trigonal In2La3Ge(10-10) slab (P-3m1, No. 164), 4.7 Å thick film; vdW-DF3-opt1; computed band gap 0.00 eV
orthorhombic GaRhY (Pnma, No. 62); SG4; computed band gap 0.00 eV
La4Pd4ZnSn3 (Pm); SOGGA; computed band gap 0.00 eV
tetragonal Zn4Ag3Rh(110) slab (P4/mmm, No. 123), 8.6 Å thick film; r2SCAN; computed band gap 0.00 eV
Sn3AsTe2, (110) surface slab, ~12 Å thick, indexed on the ordered crystal's axes, outermost Sn replaced by Hf; r2SCAN (remark: doubtful: the gap is so narrow that the bands may be crossed or inverted); computed band gap 0.10 eV
rhombohedral PtLa2Ba(11-20) slab (R-3m, No. 166), 10.6 Å thick film; PBEsol; computed band gap 0.00 eV
Co2N (Pnnm), (100) surface, 10.6 Å film; HSE06; computed band gap 0.00 eV
hexagonal Ir3Mo (P63/mmc, No. 194); LDA; computed band gap 0.00 eV
tetragonal PtCaBa(100) slab (P4/nmm, No. 129), 9.4 Å thick film; PBEsol; computed band gap 0.00 eV
PtNi, (001) surface slab, film thickness ~8 Å; PBEsol+DMFT; computed band gap 0.00 eV
MoNi3 (Pmmn); HSE06; computed band gap 0.00 eV
monoclinic Ga2Mg2Te2Se3 (C2/m, No. 12); HSE06+D3(BJ); computed band gap 0.00 eV
trigonal Mg2SrAs2(11-20) slab (P-3m1, No. 164), 4.4 Å thick film; HSE06; computed band gap 2.02 eV
orthorhombic NiNaO2(100) slab (Pmmn, No. 59), 5.6 Å thick film; r2SCAN+rVV10 (remark: doubtful: the gap is so narrow that the bands may be crossed or inverted); computed band gap 0.04 eV
orthorhombic RuNb3(100) slab (Immm, No. 71), 9.6 Å thick film; PBEsol; computed band gap 0.00 eV
cubic PbRa2TeO6(110) slab (Fm-3m, No. 225), 9.2 Å thick film; r2SCAN; computed band gap 1.36 eV
hexagonal Ni5Co (P-6m2, No. 187); HSE06; computed band gap 0.00 eV
tetragonal Sn2Ta(101) slab (I4/mcm, No. 140), 10.8 Å thick film; HSE06; computed band gap 0.00 eV
Cs3Rb3Bi2 (P3m1), (11-20) surface, 16.1 Å film; PBEsol; computed band gap 0.00 eV
orthorhombic AuRa2O3(100) slab (Immm, No. 71), 7.7 Å thick film; HSE06; computed band gap 0.00 eV
tetragonal CuMgP(001) slab (P4/nmm, No. 129), 18.3 Å thick film; sX-LDA; computed band gap 0.36 eV
trigonal GaYGe(11-20) slab (P3m1, No. 156), 4.1 Å thick film; HSE06; computed band gap 0.00 eV
orthorhombic P2S3 (Pmn21, No. 31); HSE06+D3; computed band gap 3.35 eV
rhombohedral Ni3Cu2Ge2 (R-3m, No. 166); r2SCAN+rVV10; computed band gap 0.00 eV
orthorhombic Al4Pt2TaTi (Pmm2, No. 25); PBEsol; computed band gap 0.00 eV
tetragonal Cu2LaP2 (P4/nmm, No. 129); HSE06; computed band gap 0.00 eV
CuAlTe2 (Pm), sheet, 1 layer; HISS; computed band gap 2.37 eV [experimental value: bulk CuAlTe2 (I-42d): band gap = 2.06 eV]
Be2Ru (P63/mmc), (10-10) surface, 3.7 Å film; HSE03; computed band gap 0.00 eV [experimental value: bulk Be2Ru (phase not stated): band gap = 0 eV (a metal, no gap)]
Nb3W4Mo (P4mm), (110) surface, 9.0 Å film; PBEsol; computed band gap 0.00 eV
Y3ZnGa2, (110) film, about 10 Å thick, with Sn for the outermost Ga; HSE06; computed band gap 0.00 eV
rhombohedral Bi2S3 (R-3c, No. 167); HSE06; computed band gap 1.74 eV [experimental value: Bi2S3 (Pnma): band gap = 1.3 eV (direct)]
hexagonal AlCoCu (P-62m, No. 189); LDA; computed band gap 0.00 eV